DFT results

When Ba2TaMnO6 [Fm-3m, #225] is calculated with PBEsol (remark: not the ground state; without LO-TO splitting), the highest zone-center phonon is 766 cm⁻¹. When HfMnAu4 [P4/mmm, #123] (at 16 GPa) is calculated with r2SCAN (remark: without LO-TO splitting), the highest zone-center phonon is 216 cm⁻¹. When ordered Ga0.2Sc0.8N [I-4, #82] is calculated with optPBE-vdW, the volume is 14.1 Å³ per atom. When cubic germanium monotelluride is calculated with r2SCAN, the volume is 26.7 Å³ per atom. Experiment gives it a volume of 27.27 Å³/atom (diffraction). We ran r2SCAN+D3(BJ)-ATM on Ga6Si5 [R-3c, #167] and found that its hole mass (harmonic mean over directions) is 0.201 m_e. When TiSSe [Pmn21, #31] is calculated with r2SCAN+D3(BJ), the volume is 20.8 Å³ per atom. We ran LDA on Ag2AuIn [P4/mmm, #123] (on the lattice of Pd2AuIn) and found that its density of states within about 0.2 eV of the Fermi level is 0.263 states/eV per atom and its mean Fermi velocity is 12.15 10⁵ m/s. We ran PET-OMat-S (machine-learned potential) on Cs2Pb2Cl5Br [Amm2, #38] and found that its volume is 37.8 Å³ per atom. We ran PBEsol on ordered Mg0.6Hg0.4O [C2/m, #12] and found that its formation energy is -1.65 eV per atom. When ilmenite-type MnGeO3 [R-3] is calculated with PBEsol, the lowest optical phonon at the zone centre (negative if imaginary) is 147.5 cm⁻¹. We ran BEEF-vdW on Pt2Ge [I4/mmm] and found that its formation energy is -0.36 eV per atom. When Ti2V2Mn [I4/mmm, #139] is calculated with r2SCAN, the volume is 14.0 Å³ per atom. We ran PBEsol on Zr2VCN2 [Cm, #8] (remark: without LO-TO splitting) and found that its highest zone-center phonon is 618 cm⁻¹. When YSbS4 [P2/m, #10] is calculated with HSE06+D3(BJ), the volume is 23.0 Å³ per atom. When AgMn2AlO4 [I-42m, #121] is calculated with HSE06 (remark: not the ground state), the computed band gap is 1.43 eV. We ran MS2 on LiVTe2 [P63/mmc, #194] (+1% biaxial strain in the (0001) plane) and found that its energy relative to the unstrained cell is 1.398 meV/atom and its mean in-plane stress, positive in tension is 1.143 GPa. When chalcopyrite zinc tin nitride is calculated with BLYP+U, the volume is 14.3 Å³ per atom. When V2ZnCu [P4mm] is calculated with rev-vdW-DF2, the formation energy is 0.07 eV per atom. When WTiSe3Te [P3m1, #156] (-1.5% biaxial strain in the (0001) plane) is calculated with r2SCAN-L, the density of states within about 0.4 eV of the Fermi level is 0.427 states/eV per atom. We ran SevenNet-l3i5 (machine-learned potential) on RbMgZnBO3Br2 [R3] and found that its shear modulus (Hill average) is 10.55 GPa, its Young's modulus (Hill average) is 27.40 GPa, its elastic constant C11 is 71.46 GPa, its elastic constant C12 is 28.98 GPa, its elastic constant C13 is 12.54 GPa and its elastic constant C33 is 16.13 GPa. When alpha-zinc diphosphide [P43212, #96] (+1% biaxial strain in the (001) plane) is calculated with HISS, the computed smallest direct gap is 2.497 eV. When unstrained ZnP2 (P41212) is measured, the smallest direct gap is 2.46 eV (optical spectra). When Cu3Ir4Ge2 [P-3m1, #164] is calculated with PBEsol, the bulk modulus is 249 GPa. When MgGe2Zn2O5 [R3m, #160] is calculated with PBEsol, the volume is 13.4 Å³ per atom. When Mg6Ir2Rh [P-3m1, #164] is calculated with r2SCAN, the computed band gap is 0.00 eV. We ran HSE06 on VAu [P4/nmm, #129] (at 16 GPa) and found that its computed band gap is 0.00 eV. When CdGa2PbAs4 [I-42m] is calculated with MACE-MPA-0 (machine-learned potential), the elastic constant C44 is 22.05 GPa, the Poisson's ratio (Hill average) is 0.344, the longitudinal speed of sound in a polycrystal is 3.526 km/s, the transverse speed of sound in a polycrystal is 1.720 km/s and the elastic Debye temperature is 190.9 K. We ran r2SCAN on NaBaZr2O6 [P4/mmm] and found that its density of states within about 0.2 eV of the Fermi level is 0.571 states/eV per atom. We ran r2SCAN+rVV10 on Sn3GeSi2 [Imm2, #44] and found that its formation energy is 0.13 eV per atom. We ran PBEsol on Mg3Sc2 [R-3m, #166] and found that its volume is 23.1 Å³ per atom. We ran MS-B86bl on MnP-type nickel monosilicide [Pnma, #62] (remark: doubtful: it includes the strain energy of another functional's geometry) and found that its formation energy is -0.48 eV per atom. In the lab, NiSi (Pnma) shows a formation enthalpy of -85.9 kJ/mol. When Cs3LaSc2S6 [Cm, #8] is calculated with r2SCAN, the lattice constant a is 6.966 Å, the lattice constant b is 12.06 Å, the lattice constant c is 8.399 Å, the density is 4.017 g/cm³, the mean distance to the nearest neighbour is 2.848 Å and the β of the conventional cell is 106.1 °. We ran SevenNet-l3i5 (machine-learned potential) on LiYS2 [I41/amd, #141] (-0.8% biaxial strain in the (001) plane) and found that its energy relative to the unstrained cell is 1.376 meV/atom and its mean in-plane stress, positive in tension is -1.349 GPa.